Simulation summary

At the DFT-PBEsol level, Mg2CdZnO4 (P4/mmm) (+3% biaxial strain in the (001) plane, other dimensions held) shows a mean distance to the nearest neighbour of 2.201 Å, a shortest distance from Mg to its first shell of neighbours of 2.201 Å and a longest distance from Mg to its first shell of neighbours of 2.266 Å.
At the DFT-PBEsol level, a sheet of WMoTe4 (+2% biaxial strain in its plane) shows a mean distance to the nearest neighbour of 2.721 Å, a height between the outermost atoms of 3.564 Å, a shortest distance from Te to its first shell of neighbours of 2.720 Å and a longest distance from Te to its first shell of neighbours of 2.724 Å.
At the DFT-PBEsol level, tetragonal SRO (I4/mcm) ((100) in-plane biaxial strain of -0.8%) shows a density of states within about 0.2 eV of the Fermi level of 0.534 states/eV per atom, a spin polarisation near the Fermi level of -21.96 % and a largest spin moment on one atom of 1.183 μB. In experiments on unstrained SrRuO3 (perovskite, Pnma), the ordered moment is 1.4 μB (for Ru, neutron diffraction).
At the revTPSS level, silver tantalate (R-3c) (uniaxial strain ∥ [0001]: -0.75%) shows a volume of 12.2 Å³/atom. Experimentally, unstrained AgTaO3 (R3c) has a volume of 12.10 Å³/atom (diffraction).